{"formula": "trigonal Ge₆SSeTe₄", "sg": "#156", "xc": "HSE06 hybrid DFT", "calculated min. direct gap [eV]": 1.125}
{"formula": "AuGaS2", "sg": "R-3m", "xc": "GGA-PBEsol", "incompressibility [GPa]": 80}
{"formula": "monoclinic Cs₄H₄S₂TeSe", "sg": "#8", "xc": "DFT-LDA", "me* [m0]": 0.38}
{"formula": "RbKS", "sg": "F-43m", "xc": "PET-OMat-S (machine-learned potential)", "incompressibility [GPa]": 17}
{"formula": "cubic Rh₃ZrB", "sg": "#221", "xc": "DFT-LDA", "ΔHf [eV atom⁻¹]": -0.75}
{"formula": "Ti2IrAl2", "sg": "P-1", "xc": "GGA-PBEsol", "remark": "doubtful: it relaxed to a cell whose proportions differ from the given one's by over 8%", "density of states within about 0.4 eV of the Fermi energy [states/eV per atom]": 0.748, "Γ-point frequency of the computational cell's topmost phonon branch [cm-1]": 377.6}
{"formula": "cubic ordered MgSe₀.₇₅S₀.₂₅", "sg": "#221", "xc": "PET-OMAD-S+D3(BJ) (machine-learned potential)", "mean atomic volume [Å3/atom]": 18.7}
{"formula": "orthorhombic AlZnAuTi", "sg": "#47", "xc": "r2SCAN meta-GGA", "density of states within about 0.2 eV of the Fermi energy [states/eV per atom]": 0.512, "average Fermi velocity [10⁵ m/s]": 4.788}
{"formula": "LaRhSn3", "sg": "I4mm", "xc": "GGA-PBEsol", "C33 [GPa]": 130.8, "C44 [GPa]": 20.11, "orientationally averaged unscreened plasma frequency [eV]": 3.423, "bare in-plane plasma frequency ωp,ab [eV]": 3.401, "ħω_p,c [eV]": 3.468, "direction-averaged ρλ [10⁻¹⁶ Ω m²]": 23.73}
{"formula": "tetragonal InGa₂Zr", "sg": "#123", "xc": "MS-B86bl", "mean atomic volume [Å3/atom]": 18.9}
{"formula": "rhombohedral Al₂Ga₂In₃As₇", "sg": "#160", "xc": "MS-PBEl", "me* [m0]": 0.04}
{"formula": "WVRh6", "sg": "P-6m2", "xc": "HSE06 hybrid DFT", "density of states within about 0.2 eV of the Fermi energy [states/eV per atom]": 0.467}
{"formula": "trigonal LuLaCs₂S₄", "sg": "#164", "xc": "r2SCAN meta-GGA", "lowest Γ-point phonon frequency excluding acoustic modes (imaginary reported as negative) [cm-1]": 35.49, "average electronic part of the relative permittivity": 4.571, "direction-averaged n(0)": 2.138, "signed birefringence (nε − nω)": -0.140}
{"formula": "tetragonal RhRu", "sg": "#123", "xc": "rSCAN", "remark": "doubtful: it includes the strain energy of another functional's geometry", "enthalpy of mixing ΔH_mix with respect to pure Fm-3m rhodium and Fm-3m ruthenium [meV per atom]": 6.009}
{"formula": "orthorhombic AuAgLu₂Sr₂S₆", "sg": "#38", "xc": "r2SCAN meta-GGA", "hole eff. mass (directional harmonic avg.) [m0]": 0.656, "Γ-point frequency of the computational cell's topmost phonon branch [cm-1]": 316.9, "mixing energy relative to SrLuAuS₃ and SrLuAgS₃ in the Cmcm structure [meV per atom]": -0.786}
{"formula": "triclinic RuLaBa₂O₆", "sg": "#2", "case": "+1% biaxial strain parallel to (100), zero out-of-plane strain", "xc": "MACE-MPA-0+D3(BJ) (machine-learned potential)", "remark": "not the ground state; without LO-TO splitting", "highest optical phonon frequency at Γ [cm-1]": 702}
{"formula": "tetragonal VRb₂F₄", "sg": "#139", "xc": "HISS", "mean atomic volume [Å3/atom]": 17.3}
{"formula": "Al4N3P", "sg": "Cm", "xc": "HSE06 hybrid DFT", "calculated min. direct gap [eV]": 1.292}
{"formula": "trigonal WNbSSe₃", "sg": "#156", "case": "biaxially strained by +0.8% in the (0001) plane", "xc": "r²SCAN+D3(BJ)", "lowest Γ-point phonon frequency excluding acoustic modes (imaginary reported as negative) [cm-1]": 22.64}
{"formula": "rhombohedral RhCs₃F₆", "sg": "#148", "xc": "r2SCAN meta-GGA", "remark": "doubtful", "me* [m0]": 2.24}
{"formula": "wurtzite GaAs", "sg": "P63mc", "case": "-3% biaxial strain in the (11-20) plane", "xc": "Tersoff (force field)", "remark": "without LO-TO splitting", "highest optical phonon frequency at Γ [cm-1]": 366, "observed": "GaAs (P63mc): highest zone-centre phonon = 267 cm⁻¹ (nanostructure, Raman scattering at room temperature)"}
{"formula": "orthorhombic CuPd₄La", "sg": "#65", "xc": "HSE06 hybrid DFT", "ΔHf [eV atom⁻¹]": -0.73}
{"formula": "TiSnGe2O8", "sg": "Imm2", "xc": "GGA-PBEsol", "static εr": 37.3}
{"formula": "Mn2Fe2PdPt", "sg": "P2/m", "case": "on the lattice of Mn2Fe2PdNi", "xc": "vdW-DF-cx", "net spin moment [μB per atom]": 2.10}
{"formula": "tetragonal Ti₂BiLiO₆", "sg": "#99", "xc": "PBE0", "lowest Γ-point phonon frequency excluding acoustic modes (imaginary reported as negative) [cm-1]": 70.22}
{"formula": "orthorhombic HfNa₂Rb₂Te₄", "sg": "#21", "xc": "r²SCAN+D3(BJ)", "ΔHf [eV atom⁻¹]": -1.12}
{"formula": "In5GaS8", "sg": "I-4", "case": "+2% uniaxial strain along [110], other dimensions held", "xc": "GGA-PBEsol", "density of states within about 0.4 eV of the Fermi energy [states/eV per atom]": 0.254, "elastic strain energy [meV per atom]": 2.269, "uniaxial stress (+ tensile, − compressive) [GPa]": 1.542}
{"formula": "tetragonal ordered IrGa₀.₂Al₀.₈", "sg": "#123", "xc": "GGA-PBEsol", "incompressibility [GPa]": 246}
{"formula": "L12 Pt₃Hf", "xc": "SCAN", "mean atomic volume [Å3/atom]": 15.5, "observed": "Pt3Hf (P63/mmc): volume = 15.83 Å³/atom (diffraction)"}
{"formula": "rhombohedral LaCsSe₂", "sg": "#166", "xc": "GGA-PBEsol", "θD from elastic constants [K]": 195.1}
{"formula": "trigonal Sn₃TaS₄Se₄", "sg": "#156", "xc": "rVV10", "D_calc [g/cm3]": 5.682, "average nearest-neighbor distance ⟨dNN⟩ [Å]": 2.698, "unit-cell parameter a [Å]": 3.662, "lattice parameter c [Å]": 24.69, "average distance from the Sn site to its 6 nearest neighbors [Å]": 2.707}
{"formula": "triclinic ordered BeZn₁.₅Cd₀.₅Se₂Te", "sg": "#1", "xc": "r2SCAN meta-GGA", "mean atomic volume [Å3/atom]": 23.5}